Computed values

* nickel gallium silicide (Ni₄Ga₃Si) (space group No. 146): DFT (r2SCAN) E_form -0.43 eV per atom
* BaAgTeF (space group No. 129): r²SCAN+rVV10 E_form -2.21 eV per atom
* calcium aluminum arsenide (Ca₃AlAs₃) (space group No. 62): r²SCAN+rVV10 E_form -1.27 eV per atom
* Rb₂CdGeTe₄ (space group No. 121): DFT (r2SCAN) E_form -0.74 eV per atom
* gallium iridium oxide (GaIrO₄) (space group No. 65): DFT (r2SCAN) E_form -1.33 eV per atom
* orthorhombic perovskite TbFeO₃: r²SCAN+U E_form -2.89 eV per atom; vs experiment: formation enthalpy -1372 kJ/mol (298.15 K, solid-state electrochemical cells and DSC)
* Sc4C3 (space group I-43d): DFT (r2SCAN) E_form -0.64 eV per atom
* vanadium oxide (V₁₂O₂₉) (space group No. 6): r²SCAN+U E_form -2.30 eV per atom
* Y₃GeO₇ (space group No. 20): DFT (r2SCAN) E_form -3.10 eV per atom
* barium platinum germanide (Ba₂PtGe₃) (space group No. 191): DFT (r2SCAN) E_form -0.81 eV per atom
* BaTeS3 (space group Pnma): hybrid DFT (HSE06) E_form -1.00 eV per atom
* sanmartinite (ZnWO₄): r²SCAN+rVV10 E_form -2.18 eV per atom; vs experiment: formation enthalpy -1235 kJ/mol (298 K)
* Ti2GeO6 (space group P-31m): B3LYP E_form -2.63 eV per atom
* CdGeO3 (space group C2/c): DFT (r2SCAN) E_form -1.64 eV per atom
* Be₂Ge₂SbP₃ (space group No. 5): r²SCAN+rVV10 E_form -0.20 eV per atom
* LiSi₂N₃ (space group No. 36): hybrid DFT (HSE06) E_form -1.23 eV per atom
* intermetallic TiGa₂ (space group No. 141): DFT (r2SCAN) E_form -0.48 eV per atom
* MgSc2S3 (space group C2/m): DFT (r2SCAN) E_form -1.90 eV per atom
* hafnium titanium nitride (Hf₂TiN₂) (space group No. 166): DFT (r2SCAN) E_form -1.57 eV per atom
* strontium iron palladium oxide (Sr₂FePdO₆) (space group No. 14): r²SCAN+U E_form -1.94 eV per atom
* aluminum selenide (AlSe) (space group No. 194): r²SCAN+rVV10 E_form -0.82 eV per atom
* Li11TiP5 (space group Cm): DFT (PBEsol) E_form -0.73 eV per atom
* barium nitride (BaN) (space group No. 12): rev-vdW-DF2 E_form -0.60 eV per atom
* MgTiFeRu₂Rh₃B₂ (space group No. 10): DFT (r2SCAN) E_form -0.53 eV per atom
* lanthanum zirconium selenide (LaZr₄Se₈) (space group No. 166): DFT (r2SCAN) E_form -1.73 eV per atom
* niobium palladium selenide (Nb₂PdSe₆) (space group No. 12): r²SCAN+rVV10 E_form -0.81 eV per atom
* Cu2Al6O5(BO3)4 (space group Cm): r²SCAN+U E_form -2.80 eV per atom
* magnesium mercury telluride (Mg₂HgTe₃) (space group No. 9): hybrid DFT (HSE06) E_form -0.78 eV per atom
* Cu₂Ge₃O₈ (space group No. 12): r²SCAN+U E_form -1.52 eV per atom
* niobium antimonide (Nb₅Sb₄) (space group No. 87): DFT (PBEsol) E_form -0.35 eV per atom
* barium indium antimonide (BaIn₂Sb₄) (space group No. 62): r²SCAN+rVV10 E_form -0.50 eV per atom
* intermetallic Li₃CaGa₂ (space group No. 63): DFT (PBEsol) E_form -0.30 eV per atom